Computed values

| crystal | symmetry | measured | functional | volume [Å³ per atom] |
|---|---|---|---|---|
| tantalum titanium silicide TaTiSi4 | F222, orthorhombic | - | PBEsol | 14.1 |
| NbAsP | C2/m | - | PET-OMat-S+D3(BJ) (machine-learned potential) | 16.9 |
| WMoSi4 | C2/m | - | PBEsol | 13.3 |
| tetrapalladium sulfide | P-421c, tetragonal | - | r2SCAN | 14.9 |
| germanium(IV) oxide | C2/m, monoclinic | GeO2 (P42/mnm): volume 9.26 Å³/atom (diffraction) | PBE | 11.3 |
| tetragonal SrTiO3 | I4/mcm | volume 11.84 Å³/atom (diffraction) | MACE-MPA-0 (machine-learned potential) | 12.2 |
| cadmium mercury zinc selenide CdHgZn2Se4 | Pm, monoclinic | - | PBEsol | 25.3 |
| As | Pm-3m | As (R-3m): volume 21.53 Å³/atom (diffraction) | MACE-MPA-0 (machine-learned potential) | 20.2 |
| hafnium zirconate | Pmmn, orthorhombic | - | SevenNet-l3i5 (machine-learned potential) | 11.5 |
| AgAu3 | P-3m1 | - | LDA | 16.4 |
| intermetallic InPb | C2/m, monoclinic | - | PBEsol | 28.1 |
| hexagonal titanium diboride | - | volume 8.55 Å³/atom (diffraction) | PBEsol | 8.4 |
| intermetallic CoCu | R-3m, rhombohedral | - | EAM (force field) | 11.4 |
| tin silicide SnSi5 | P3m1, trigonal | - | GFN1-xTB (tight binding) | 23.4 |
| Al3P2As | Imm2, orthorhombic | - | CHGNet 0.3.0 (machine-learned potential) | 21.6 |
| YAl5N6 | C2/m | - | PET-OMat-S (machine-learned potential) | 9.6 |
| silicon(IV) oxide | I41/amd, tetragonal | SiO2 (P3221): volume 12.56 Å³/atom (diffraction) | PW91 | 8.9 |
| spinel ZnCr2Se4 | - | - | PET-OMat-S (machine-learned potential) | 21.2 |
| indium(II) sulfide | I4/mcm, tetragonal | InS (Pnnm): volume 23.29 Å³/atom (diffraction) | PBEsol | 24.2 |
| LaCu2Si2 | I4/mmm | - | PET-MAD-S 1.6 (machine-learned potential) | 16.9 |
| Zr3Si2 | P4/mbm | - | PET-OMat-S (machine-learned potential) | 18.7 |
| scandium indium aluminum nitride ScInAl2N4 | P3m1, trigonal | - | PBEsol | 12.6 |
| Ge2SiC | Pmn21 | - | PBEsol | 15.0 |
| cubic tin(IV) oxide | Pa-3, cubic | SnO2 (P42/mnm): volume 11.97 Å³/atom (diffraction) | SevenNet-0 (machine-learned potential) | 11.6 |